{"compound": "GeSi4", "space_group": "C2/m, monoclinic", "system": "uniaxial [010] strain of +3%", "method": "Tersoff (force field)", "cell volume per atom [Å^3/atom]": 20.8}
{"compound": "SnBaK2O4", "space_group": "C2/m, monoclinic", "system": "(100) in-plane biaxial strain of +1.2%", "method": "LAK", "calculated direct band gap [eV]": 2.251}
{"compound": "Ca3AsSb", "space_group": "Pmm2", "system": "+2% biaxial strain in the (001) plane, other dimensions held", "method": "DFT-PBE", "calculated Eg [eV]": 0.80}
{"compound": "VWSe2Te2", "space_group": "P-6m2, hexagonal", "method": "DFT-PBE", "remark": "doubtful: it includes the strain energy of another functional's geometry", "formation enthalpy [eV/atom]": -0.39}
{"compound": "2H-NbS2", "system": "6 GPa", "method": "PBE+D3(BJ)", "lattice parameter a [Å]": 3.245, "lattice parameter c [Å]": 11.30, "theoretical density [g/cm³]": 5.063, "average nearest-neighbor distance ⟨dNN⟩ [Å]": 2.441, "shortest bond length from S to its first coordination sphere [Å]": 2.441, "d_max from S to its first coordination shell [Å]": 2.441, "measured": "NbS2 (P63/mmc) at ambient pressure: a = 3.33, c = 11.95 Å (X-ray diffraction); NbS2 (hexagonal, P63/mmc) at ambient pressure: density 4.41 g/cm³"}
{"compound": "TiO2", "space_group": "P3221", "method": "rigid-ion Morse (force field)", "arithmetic mean of the Voigt and Reuss shear moduli [GPa]": 17.80, "Young's modulus (Voigt–Reuss–Hill average) [GPa]": 50.11, "c11 [GPa]": 119.8, "c12 [GPa]": 64.69, "c13 [GPa]": 81.01, "c33 [GPa]": 121.1, "measured": "TiO2 (P42/mnm): Young's modulus 284.2 GPa (density 4250 kg/m3, read from graph); TiO2 (tetragonal): shear modulus 113 GPa (polycrystal, 293 K)"}
{"compound": "ReWSe2Te2", "space_group": "P3m1, trigonal", "method": "PBE+D3(BJ)", "cell volume per atom [Å^3/atom]": 21.7}
{"compound": "CrTeO6", "space_group": "P4/mbm, tetragonal", "method": "DFT (r2SCAN)", "calculated Eg [eV]": 0.00}